Computed values

r2SCAN run on trigonal TiSi2C3 [No. 156], -0.5% biaxial strain in the (10-10) plane finished: volume = 11 Å³ per atom
SCAN+rVV10 run on double perovskite Ba2YSbO6 [Fm-3m] finished: volume = 15 Å³ per atom
r2SCAN run on Gd2S3-type Y2O3 [Pnma] finished: volume = 13 Å³ per atom [experiment: Y2O3 (Ia-3): volume = 14.91 Å³/atom (diffraction)]
LDA run on tetragonal Ba2Cs2AsSb [No. 99], at 1 GPa finished: volume = 42 Å³ per atom
BEEF-vdW run on orthorhombic VWTa2C4 [No. 38] finished: volume = 11 Å³ per atom
r2SCAN run on trigonal Au7Pd2 [No. 162] finished: volume = 17 Å³ per atom
r2SCAN run on tetragonal NbTl2RbSe4 [No. 121] finished: volume = 33 Å³ per atom
r2SCAN run on monoclinic Al2S3 [No. 9] finished: volume = 22 Å³ per atom
r2SCAN run on orthorhombic Sr3SSe2 [No. 71] finished: volume = 30 Å³ per atom
MS2 run on trigonal In3AuCo [No. 156], at 6 GPa finished: volume = 18 Å³ per atom
MACE-MPA-0 (machine-learned potential) run on La2OTeS [Ima2] finished: volume = 25 Å³ per atom
PET-OMAD-S (machine-learned potential) run on Nb5Ga [Cmmm] finished: volume = 17 Å³ per atom
vdW-DF run on trigonal ZrSSe [No. 156], +2% biaxial strain in the (0001) plane finished: volume = 27 Å³ per atom
HSE06 run on rhombohedral AlGa5InP7 [No. 160] finished: volume = 21 Å³ per atom
HISS+SOC run on TaP [I41md], -1.2% uniaxial strain along [001] finished: volume = 15 Å³ per atom
r2SCAN run on orthorhombic HgCs2ClBr3 [No. 71] finished: volume = 39 Å³ per atom
MS0 run on trigonal TiW3C2Si2 [No. 156] finished: volume = 13 Å³ per atom
HSE06 run on rhombohedral Ga2In3N4As [No. 160], +2.25% uniaxial strain along [0001] finished: volume = 16 Å³ per atom
PET-OMat-S (machine-learned potential) run on monoclinic ordered Sn0.25Ge0.75O2 [No. 12] finished: volume = 10 Å³ per atom
HSE06 run on trigonal YKSe2 [No. 164] finished: volume = 30 Å³ per atom
r2SCAN run on tetragonal SiS2, -0.8% biaxial strain in the (110) plane finished: volume = 22 Å³ per atom [experiment: unstrained SiS2 (I-42d): volume = 21.34 Å³/atom (diffraction)]
r²SCAN+SOC run on monoclinic Al3InN3As [No. 6] finished: volume = 14 Å³ per atom
HSE06 run on orthorhombic ZnNiRuY2 [No. 44], -2% biaxial strain in the (001) plane finished: volume = 19 Å³ per atom
PBEsol run on RbAcS2 [P63/mmc] finished: volume = 32 Å³ per atom